Simulation summary

According to optB86b-vdW, Nb₂NiSi₈Ti₅ (Pm) (under biaxial strain of +2% in the (001) plane) has a density of states within about 0.4 eV of the Fermi level of 0.506 states/eV per atom.
According to DFT-PBE, VTi3Si8 (Pmm2) has a density of states within about 0.4 eV of the Fermi level of 0.375 states/eV per atom.
According to PBE+U, Co₃FeLi₂O₈ (R3m) has a density of states within about 0.4 eV of the Fermi level of 0.311 states/eV per atom, a spin polarisation near the Fermi level of 94.75 % and a largest spin moment on one atom of 4.013 μB.
At the DFT-PBE level, L12 Fe₃Ga (spins antiparallel between neighbouring (111) planes) shows a density of states within about 0.4 eV of the Fermi level of 1.077 states/eV per atom and a largest spin moment on one atom of 1.751 μB. As measured, Fe3Ga (Fm-3m) has an ordered moment of 2.5 μB (for Fe).
According to DFT-PBE, SnTi (P6̄m2) has a density of states within about 0.4 eV of the Fermi level of 1.322 states/eV per atom.
According to DFT (r2SCAN), YMn3V3Ge6 (P6mm) (on the lattice of YMn3Nb3Ge6) has a density of states within about 0.4 eV of the Fermi level of 0.595 states/eV per atom, a spin polarisation near the Fermi level of -30.25 % and a largest spin moment on one atom of 3.753 μB.
At the DFT-PBE level, Fe₅NiO₈ (F4̄3m) shows a density of states within about 0.4 eV of the Fermi level of 0.734 states/eV per atom, a spin polarisation near the Fermi level of -17.93 % and a largest spin moment on one atom of 3.534 μB.
At the DFT-PBEsol level, Hf₂MoN₆Zr₃ (Cm) (-2.25% equibiaxial strain in (100), other strain components zero) shows a density of states within about 0.4 eV of the Fermi level of 0.344 states/eV per atom.
According to DFT-PBEsol, Nb3W3Co6Pt (Cm) has a density of states within about 0.4 eV of the Fermi level of 1.059 states/eV per atom.
At the DFT-PBEsol level, NbO₄Ta (P2₁/c) (uniaxial strain ∥ [100]: +1.5%) shows a density of states within about 0.4 eV of the Fermi level of 0.438 states/eV per atom, an energy relative to the unstrained cell of 1.390 meV/atom and a uniaxial stress, positive in tension of 2.831 GPa.
According to PBE+D3(BJ), Hf3TiTe8 (P2/m) (+1.5% biaxial strain in the (001) plane, other dimensions held) has a density of states within about 0.4 eV of the Fermi level of 0.328 states/eV per atom, an energy relative to the unstrained cell of 3.647 meV/atom and a mean in-plane stress, positive in tension of 1.420 GPa.
According to DFT-PBEsol, O₆Os₂Rb (Fd3̄m) has a density of states within about 0.4 eV of the Fermi level of 0.585 states/eV per atom.
At the SCAN level, Ni₇Si₄ (P6̄m2) shows a density of states within about 0.4 eV of the Fermi level of 0.459 states/eV per atom.
At the DFT-PBE level, Al₉Sr₅ (R3̄m) (+2% equibiaxial strain in (0001), other strain components zero) shows a density of states within about 0.4 eV of the Fermi level of 0.456 states/eV per atom, an energy relative to the unstrained cell of 6.448 meV/atom and a mean in-plane stress, positive in tension of 2.000 GPa.
At the DFT-PBE level, O₂V (I4/m) (ferromagnetic order) (remark: doubtful: the average over energy may be far from the value at the Fermi level itself, and can even change the other way) shows a density of states within about 0.4 eV of the Fermi level of 0.488 states/eV per atom and a spin polarisation near the Fermi level of 93.16 %.
At the DFT-PBEsol level, SnTe2 (Fd-3m) shows a density of states within about 0.4 eV of the Fermi level of 0.637 states/eV per atom.
According to DFT-PBE, Hf₃O₈W (P4̄m2) has a density of states within about 0.4 eV of the Fermi level of 0.318 states/eV per atom.
At the WC level, BiO₂ (P4₂/mnm) (starting from the Imma phase) shows a density of states within about 0.4 eV of the Fermi level of 0.358 states/eV per atom.
At the DFT-PBEsol level, Si₈TaTi₃ (Cm) (uniaxial strain ∥ [010]: +2.4%) shows a density of states within about 0.4 eV of the Fermi level of 0.336 states/eV per atom, an energy relative to the unstrained cell of 6.605 meV/atom and a uniaxial stress, positive in tension of 6.159 GPa.
According to BLYP, P₃Sc₂Y (P4/mmm) has a density of states within about 0.4 eV of the Fermi level of 0.116 states/eV per atom.
At the DFT-PBE level, Al₅Ta (R3̄c) shows a density of states within about 0.4 eV of the Fermi level of 0.278 states/eV per atom.
At the DFT-PBE level, Al₂C₄Nb₃Ti₃ (P3̄m1) (under biaxial strain of +1.5% in the (101̄0) plane) shows a density of states within about 0.4 eV of the Fermi level of 0.329 states/eV per atom, an energy relative to the unstrained cell of 6.403 meV/atom and a mean in-plane stress, positive in tension of 5.527 GPa.
At the DFT (r2SCAN) level, delta3-MoN shows a density of states within about 0.4 eV of the Fermi level of 0.361 states/eV per atom.
According to DFT-PBE, Ni₃SSe₂ (P3m1) has a density of states within about 0.4 eV of the Fermi level of 0.814 states/eV per atom.
According to DFT (r2SCAN), GeNi₄Si₃ (P2₁) has a density of states within about 0.4 eV of the Fermi level of 0.353 states/eV per atom.
According to optB88-vdW, YBa2Cu3O7 (Pmmm) (+3% uniaxial strain along [100]) has a density of states within about 0.4 eV of the Fermi level of 0.310 states/eV per atom.
At the DFT-PBE level, Co4Hf4Si7 (I4/mmm) (-3% biaxial strain in the (001) plane) shows a density of states within about 0.4 eV of the Fermi level of 0.476 states/eV per atom, an energy relative to the unstrained cell of 36.83 meV/atom and a mean in-plane stress, positive in tension of -14.68 GPa.
According to DFT-PBEsol, CrGa₄ (C2/m) has a density of states within about 0.4 eV of the Fermi level of 0.500 states/eV per atom and a largest spin moment on one atom of 2.552 μB.
At the DFT (r2SCAN) level, CN₂V₃ (C2/m) shows a density of states within about 0.4 eV of the Fermi level of 0.719 states/eV per atom.
At the DFT (r2SCAN) level, rhombohedral Sb (remark: doubtful) shows a density of states within about 0.4 eV of the Fermi level of 0.134 states/eV per atom.
At the WC level, Bi₃Y₅ (P6₃/mcm) shows a density of states within about 0.4 eV of the Fermi level of 0.760 states/eV per atom.
At the DFT-PBEsol level, As₃B₄In₄Sb₅ (Pmm2) (uniaxial strain ∥ [100]: -0.75%) shows a density of states within about 0.4 eV of the Fermi level of 0.211 states/eV per atom, an energy relative to the unstrained cell of 0.247 meV/atom and a uniaxial stress, positive in tension of -0.191 GPa.